DFT results

Calculations on the point defect Sc_Mo in a sheet of WMoS₄ (1/6 substitution) with r2SCAN+rVV10 yield a work function of 5.94 eV.
Calculations on the point defect V_Ni× (site 2 of 2) in TaNi₆Ga (space group P6̄m2, No. 187) (supercell size: 24 atoms, reference: pure elements) with DFT-PBEsol yield an energy of formation of 1.73 eV.
With DFT-PBEsol, we obtain for Nb₃W₃Mo₂ (space group Immm, No. 71) an E_f of -0.09 eV per atom.
With DFT-HSE06, we obtain for Pb substituting for Ag in Pt2AgB (space group P21/m) (1 in 8) an energy of substitution of 0.42 eV.
With rMS-RPBEl, we obtain for NaLiTe (space group P4/nmm, No. 129) a calculated min. direct gap of 2.922 eV.
When undoped SiO2 (P42/mnm) is measured, the optical gap is 8.75 eV (single crystal, 290 K, optical absorption threshold). With SOGGA11-X, we obtain for the point defect C_Si in rutile-type SiO₂ (1/16 substitution) a calculated largest eigenvalue gap in the neighborhood of the Fermi level of 7.414 eV and a calculated energy of the lowest unoccupied state relative to the highest occupied state of 7.414 eV.
With optB86b-vdW, we obtain for Hf₃NiSi₃ (space group C2/m, No. 12) a N(E) within ~0.4 eV of EF of 0.443 states/eV per atom.
Calculations on a (110)-oriented surface of Sc₄PdGa₃ (space group P4/mmm, No. 123) (thickness t = 4.7 Å) with DFT-r2SCAN yield a work function of 3.81 eV.